Computed values

Zr2PtSi2 (space group P4/mbm), Cu substituting for Pt, 1 in 6
functional: HSE06 hybrid DFT
density of states within about 0.4 eV of the Fermi level: 0.314 states/eV per atom

CoPd5HfGe4 (space group No. 38)
functional: PET-OMat-S (machine-learned potential)
volume: 15.8 Å³/atom

vanadium(III) oxyfluoride (space group No. 92)
functional: HISS
largest spin moment on one atom: 1.646 μB

TiCo (space group Pnma)
functional: optB88-vdW
remark: doubtful: it includes the strain energy of another functional's geometry
energy of formation: -0.42 eV/atom
lab value: TiCo (Pm-3m): formation enthalpy = -82.6 kJ/mol (298 K, direct synthesis calorimetry)

CsHBr2 (space group No. 140)
functional: HSE06 hybrid DFT
computed band gap: 5.66 eV

Pt5S5Se4Te (space group No. 156)
functional: DFT-LDA
density of states within about 0.4 eV of the Fermi level: 0.269 states/eV per atom

AgPb2ClBr4 (space group No. 12)
functional: MS1
computed band gap: 2.21 eV

InGeS3 (space group C2/m), sheet, 1 layer
functional: rVV10
computed band gap: 1.03 eV

Y3WO7 (space group No. 20)
functional: HSEsol
density of states within about 0.4 eV of the Fermi level: 0.167 states/eV per atom

(100) RuCoNi surface (space group No. 12), 20.9 Å film
functional: r2SCAN+rVV10
net moment: 0.99 μB/atom

Co8Ga (space group I4/mmm), (001) surface, 5.2 Å film
functional: r2SCAN meta-GGA
surface energy: 2.25 J/m2

FrNa2AsS4 (space group No. 121), P_S, 1 in 16
functional: mTASK
net spin moment of the cell: 1.005 μB
largest spin moment on one atom: 0.397 μB

Ru2NiB2 (space group No. 127), Al_Ni, 1 in 8
functional: optB88-vdW
remark: doubtful: it includes the strain energy of another functional's geometry
substitution energy: -0.34 eV

orthorhombic silicon diphosphide (space group No. 62)
functional: rVV10
mean electron mass: 0.33 m_e

(110) TaRhCoZn surface (space group No. 216), 4.2 Å film
functional: r2SCAN meta-GGA
work function: 4.62 eV

TiCo2Ni (space group No. 123), neutral Va_Ti, 32-atom cell
functional: PBEsol+DMFT
largest lasting moment of a d shell in the paramagnet: 0.614 μB
largest instantaneous moment of a d shell: 1.624 μB

Y2Pt4GeSi3 (space group No. 115)
functional: DFT (PBEsol)
density of states within about 0.4 eV of the Fermi level: 0.480 states/eV per atom

ScBi2InO6 (space group R3)
functional: MACE-MPA-0+D3(BJ) (machine-learned potential)
shear modulus (Hill average): 41.87 GPa
Young's modulus (Hill average): 111.1 GPa
elastic constant C11: 189.5 GPa
elastic constant C12: 113.3 GPa
elastic constant C13: 61.40 GPa
elastic constant C33: 142.0 GPa

(110) BaSrTe2 surface (space group No. 123), 17.0 Å film
functional: HSE06 hybrid DFT
electron affinity: 2.37 eV

TaW3S4Se4 (space group No. 44), neutral Se_S (next to 1 Ta and 2 W), 24-atom cell, from the pure elements
functional: rev-vdW-DF2
remark: doubtful: it includes the strain energy of another functional's geometry
defect formation energy: 0.75 eV

(110) MgSc2Ni surface (space group No. 123), 4.5 Å film
functional: DFT (PBEsol)
work function: 3.37 eV

Ta2NbTe4 (space group Pm)
functional: r2SCAN meta-GGA
mean distance from Nb to its 8 nearest neighbours: 2.888 Å
mean distance from Ta to its 8 nearest neighbours: 2.882 Å

Cd3Zn4Se7 (space group No. 146), Hg_Cd, 1 in 6
functional: r2SCAN+D4
computed widest gap near the Fermi level: 1.267 eV
computed gap between filled and empty levels: 1.267 eV

Ga4Ta3NbO16 (space group No. 5)
functional: MACE-MPA-0 (machine-learned potential)
transverse speed of sound in a polycrystal: 3.230 km/s
elastic Debye temperature: 483.7 K

Ti4PdS8 (space group No. 12), Cl_S (site 1 of 3), 1 in 16
functional: TM
remark: doubtful: it includes the strain energy of another functional's geometry
substitution energy: -0.31 eV

(001) orthorhombic nickel monogermanide surface, 11.5 Å film
functional: DFT (PBEsol)
surface energy: 1.70 J/m2

SrMg2Ag2Sn2 (space group R-3m), (10-10) surface, 4.1 Å film
functional: HSE06 hybrid DFT
work function: 3.40 eV

La6IrCoPt2 (space group No. 146)
functional: SG4
density of states within about 0.4 eV of the Fermi level: 0.763 states/eV per atom

Sc6RuSe2 (space group P-62m)
functional: HSE06 hybrid DFT
remark: doubtful: it includes the strain energy of another functional's geometry
energy of formation: -0.94 eV/atom

(11-20) C40 niobium disilicide surface, 4.0 Å film
functional: r2SCAN meta-GGA
work function: 4.35 eV
lab value: NbSi2 (P6222): work function = 4.34 eV

tantalum(IV) chloride (space group No. 12), Sb_Ta, 1 in 12
functional: r2SCAN+D3(BJ)
lattice constant a: 11.83 Å
lattice constant b: 6.916 Å
lattice constant c: 8.231 Å
mean distance from the doped site to its 6 nearest neighbours: 2.633 Å
change in volume per atom: 2.272 %

In2Si2O7 (space group Fd-3m), Pt substituting for In, 1 in 8
functional: vdW-DF-C09
net spin moment of the cell: 1 μB
largest spin moment on one atom: 0.566 μB